Crystal & Space group & System & Functional & Remark & Result & experiment \\
\hline
fcc titanium & - & - & MACE-MPA-0 (machine-learned potential) & - & cell volume per atom 17.4 Å³/atom & Ti (P63/mmc): volume = 17.64 Å³/atom (diffraction) \\
Cu3Au-type HfRh$_3$ & - & at 12 GPa & SCAN & - & density of states N(E) averaged over approximately E$_F$ ± 0.2 eV 0.714 states/eV per atom; Fermi-surface average of v$_F$ 5.021 10⁵ m/s & - \\
orthorhombic niobia (Nb$_2$O$_5$) & No. 55 & - & PBEsol & doubtful & m$_h$* (harmonic average over directions) 4.729 mₑ & - \\
SnSi3 & P-4m2 & +2% biaxial strain in the (110) plane, other dimensions held & PBE & - & mean nearest-neighbour distance 2.489 Å; d$_{min}$(Sn–first shell) 2.614 Å; longest Sn bond length in the first coordination shell 2.614 Å & - \\
Li2TaNbS6 & R3 & +1% biaxial strain in the (0001) plane & PBE & - & cell volume per atom 19.8 Å³/atom & - \\
cubic silver tantalate (AgTaO$_3$) & No. 221 & +3% equibiaxial strain in (001) & LDA & - & m$_e$* 0.32 mₑ & - \\
LiTaO3 & R-3c & at 16 GPa & PBEsol & - & m$_e$* 0.67 mₑ & - \\
orthorhombic disilicon dinitride oxide (Si$_2$N$_2$O) & No. 36 & -1.5% equibiaxial strain in (010) & PBEsol & doubtful & m$_h$* (harmonic average over directions) 2.916 mₑ & - \\